DyCuS2 (space group Pnma, #62) | r2SCAN shifted to the HSE06 gap | a-axis refractive index at 589 nm 2.68 | RI at 589 nm (along b) 2.86 | n (E ∥ c, λ = 589 nm) 2.87
Ca2ScSbO6 (space group C2/m, #12) | r2SCAN shifted to the HSE06 gap | RI at 589 nm (along b) 1.91 | index of refraction at 589 nm approximately perpendicular to the bc-plane 1.92 | principal index of refraction at λ = 589 nm with vibration direction 3° from c 1.93
Sr3In2As4 (space group C2/m, #12) | r2SCAN+rVV10 shifted to the HSE06 gap | RI at 589 nm (along b) 3.40 | index of refraction for 589 nm light polarized perpendicular to the bc-plane 3.41 | n (E ∥ c, λ = 589 nm) 3.93
Ba3AlSe4Cl (space group Pnma, #62) | r2SCAN+rVV10 shifted to the HSE06 gap | a-axis refractive index at 589 nm 2.28 | RI at 589 nm (along b) 2.31 | n (E ∥ c, λ = 589 nm) 2.26
CsKNa2S2 (space group P4mm, #99) | r2SCAN+rVV10 shifted to the HSE06 gap | no(589 nm) 1.95 | n (E ∥ c, λ = 589 nm) 1.98
YTaPd2Sn2 (space group Pmn2_1, #31) | r2SCAN shifted to the HSE06 gap | a-axis refractive index at 589 nm 5.24 | RI at 589 nm (along b) 5.17 | n (E ∥ c, λ = 589 nm) 4.76
NaCaCeF6 (space group P3, #143) | r2SCAN+U shifted to the HSE06 gap | no(589 nm) 1.49 | n (E ∥ c, λ = 589 nm) 1.50
Tm5(BO3)2F9 (space group C2/c, #15) | r2SCAN shifted to the HSE06 gap | index of refraction at 589 nm approximately perpendicular to the bc-plane 1.66 | principal index of refraction at λ = 589 nm with vibration direction 3° from c 1.69 | RI at 589 nm (along b) 1.69
MoOCl3 (space group P2_1/c, #14) | r2SCAN+U+rVV10 shifted to the HSE06 gap | RI at 589 nm (along b) 2.11 | principal index of refraction at λ = 589 nm with vibration direction 31° from c 2.16 | n (λ = 589 nm, E at 29° to a) 2.27
Na2PbUTe4 (space group P2/m, #10) | r2SCAN+rVV10 shifted to the HSE06 gap | n (λ = 589 nm, E at 30° to a) 2.89 | principal index of refraction at λ = 589 nm with vibration direction 11° from c 3.47 | RI at 589 nm (along b) 4.13
C6H14ClNO5 (space group P2_1, #4) | r2SCAN+rVV10 shifted to the HSE06 gap | refractive index approximately perpendicular to (001) at a wavelength of 589 nm 1.59 | n (λ = 589 nm, E at 3° to a) 1.60 | RI at 589 nm (along b) 1.61
Rb3(O2)F2 (space group Immm) | r2SCAN shifted to the HSE06 gap | a-axis refractive index at 589 nm 1.42 | RI at 589 nm (along b) 1.43 | n (E ∥ c, λ = 589 nm) 1.51
CsNaCd3O4 (space group Cm) | r2SCAN shifted to the HSE06 gap | principal index of refraction at λ = 589 nm with vibration direction 18° from c 2.18 | RI at 589 nm (along b) 2.35 | n (λ = 589 nm, E at 26° to a) 2.43
CeU2O7 (space group C2/m, #12) | r2SCAN+U shifted to the HSE06 gap | n (λ = 589 nm, E at 32° to a) 2.71 | n (λ = 589 nm, E at 32° to b) 2.74 | refractive index approximately perpendicular to (001) at a wavelength of 589 nm 3.37
C6H6ClNO2S (space group Cc) | r2SCAN+rVV10 shifted to the HSE06 gap | principal index of refraction at λ = 589 nm with vibration direction 20° from c 1.57 | RI at 589 nm (along b) 1.89 | n (λ = 589 nm, E at 17° to a) 1.90
Na2GaAlO4 (space group I-4, #82) | r2SCAN shifted to the HSE06 gap | no(589 nm) 1.63 | n (E ∥ c, λ = 589 nm) 1.64
K2EuBr4 (space group Pbam, #55) | r2SCAN+rVV10 shifted to the HSE06 gap | a-axis refractive index at 589 nm 1.67 | RI at 589 nm (along b) 1.67 | n (E ∥ c, λ = 589 nm) 1.69
Ta2FePtSn2 (space group I-42d, #122) | r2SCAN shifted to the HSE06 gap | no(589 nm) 5.85 | n (E ∥ c, λ = 589 nm) 5.67
Cs3CmSb2O6 (space group P-3m1) | r2SCAN shifted to the HSE06 gap | no(589 nm) 1.99 | n (E ∥ c, λ = 589 nm) 1.91
CdS (space group I4/m, #87) | r2SCAN+rVV10 shifted to the HSE06 gap | no(589 nm) 2.28 | n (E ∥ c, λ = 589 nm) 2.31; vs measured: CdS (P63mc): refractive index = 2.5 (at 589.3 nm, in the basal plane); CdS (hexagonal, P63mc): refractive index = 2.529 (at 589 nm, along c, 298 K)
C28H28Br2N4O10Zn (space group P-1, #2) | r2SCAN+rVV10 shifted to the HSE06 gap | n (λ = 589 nm, E at 40° to a) 1.69 | principal index of refraction at λ = 589 nm with vibration direction 28° from c 1.79 | n (λ = 589 nm, E at 36° to b) 1.96
C16H10N2O3 (space group P-1, #2) | r2SCAN+rVV10 shifted to the HSE06 gap | n (λ = 589 nm, E at 37° to b) 1.75 | n (λ = 589 nm, E at 8° to a) 1.86 | principal index of refraction at λ = 589 nm with vibration direction 45° from c 2.11
BaYAlS4 (space group P2_1/m, #11) | r2SCAN+rVV10 shifted to the HSE06 gap | RI at 589 nm (along b) 2.33 | n (λ = 589 nm, E at 42° to a) 2.35 | principal index of refraction at λ = 589 nm with vibration direction 24° from c 2.40
RaHf(BO3)2 (space group R-3c, #167) | r2SCAN shifted to the HSE06 gap | no(589 nm) 1.82 | n (E ∥ c, λ = 589 nm) 1.74
Sr3AlSb3 (space group Pnma, #62) | r2SCAN+rVV10 shifted to the HSE06 gap | a-axis refractive index at 589 nm 3.77 | RI at 589 nm (along b) 3.96 | n (E ∥ c, λ = 589 nm) 4.22
DyHoCF2 (space group P3m1) | r2SCAN shifted to the HSE06 gap | no(589 nm) 3.52 | n (E ∥ c, λ = 589 nm) 2.52
Mg(HF)2(AsF6)2 (space group P-1, #2) | r2SCAN+rVV10 shifted to the HSE06 gap | n (λ = 589 nm, E at 28° to a) 1.39 | principal index of refraction at λ = 589 nm with vibration direction 17° from c 1.39 | n (λ = 589 nm, E at 33° to b) 1.42
AcCuTh2N4 (space group Cmcm, #63) | r2SCAN shifted to the HSE06 gap | a-axis refractive index at 589 nm 3.19 | RI at 589 nm (along b) 3.14 | n (E ∥ c, λ = 589 nm) 2.99
C15H11N3O4S (space group P2_1, #4) | r2SCAN+rVV10 shifted to the HSE06 gap | n (λ = 589 nm, E at 26° to a) 1.89 | RI at 589 nm (along b) 2.07 | principal index of refraction at λ = 589 nm with vibration direction 16° from c 2.11
CaMgNiF6 (space group P-31c, #163) | r2SCAN+U shifted to the HSE06 gap | no(589 nm) 1.45 | n (E ∥ c, λ = 589 nm) 1.44
Mn2Ti3Sn(PO4)6 (space group R3, #146) | r2SCAN+U shifted to the HSE06 gap | no(589 nm) 1.75 | n (E ∥ c, λ = 589 nm) 1.56
C6H3Br3O2 (space group P2_12_12_1, #19) | r2SCAN+rVV10 shifted to the HSE06 gap | a-axis refractive index at 589 nm 1.74 | RI at 589 nm (along b) 1.95 | n (E ∥ c, λ = 589 nm) 2.09